First-principles data

Crystal; Space group; Case; Method; Result; observed
(111)-oriented vacancy-ordered double perovskite potassium hexabromoplatinate surface; Fm-3m, No. 225; thickness t = 6.1 Å; PBE; E_vac − E_VBM 6.29 eV; -
(110)-oriented Hf2CN surface; P4/mmm, No. 123; thickness t = 4.5 Å; SevenNet-l3i5 (machine-learned potential); surface energy σ 1.51 J/m^2; -
ZnWO4; P2/c; (001) surface, 5.0 Å film; HSE06@PBE; calculated Eg (direct) 5.812 eV; -
calcium molybdate (CaMoO4); I41/a, No. 88; -; HSE06@PBE; calculated Eg (direct) 5.245 eV; band gap = 3.79 eV (tetragonal scheelite, powder, UV-vis diffuse reflectance)
(100)-oriented CoPtGeSi surface; Pmn21, No. 31; thickness t = 3.5 Å; PBE; work function 4.67 eV; -
rock-salt InAs; Fm-3m; (001) surface, 11.5 Å film; MACE-MPA-0 (machine-learned potential); surface energy σ 0.25 J/m^2; InAs (F-43m): surface energy = 0.43 J/m² (single crystal, (110) face, indentation)
CdI2-type hafnium disulphide; -; two-dimensional structure, 3L; PBE0@PBE; calculated Eg (direct) 3.625 eV; -
(110)-oriented chalcopyrite silver indium telluride surface; -; thickness t = 6.7 Å; PBE; conduction band minimum below the vacuum level 4.40 eV; -
HfZr; R-3m; (10-10) surface, 3.7 Å film; PBE; average DOS within approximately ±0.2 eV of the Fermi level 1.684 states/eV per atom; -
Ge5Si2C; P3m1; (11-20) surface, 3.8 Å film; PBE; calculated Eg (direct) 0.508 eV; -
Al4PSbAs2; I-4, No. 82; -; MACE-MPA-0 (machine-learned potential); V/N 23.9 Å³ per atom; -
(110)-oriented B2 AlRu surface; Pm-3m, No. 221; thickness t = 8.4 Å; PET-OMat-S (machine-learned potential); surface energy σ 2.11 J/m^2; -
Si2CGe; P3m1, No. 156; arsenic-for-carbon substitution (As_C), 1 out of 9; PBE; ΔE_sub -0.84 eV; -
Ga5PAs4; R3m; (11-20) surface, 6.0 Å film; PBEsol; conduction band minimum below the vacuum level 4.90 eV; -
TiZn; -; (110)-oriented film, t ≈ 9 Å, outermost Zn atoms replaced with Pd; PBEsol; work function 4.25 eV; -
SnGeO4; Cmmm, No. 65; -; PBE; "a-axis lattice constant 6.527 angstrom; b-axis lattice constant 6.645 angstrom; c 3.086 angstrom"; -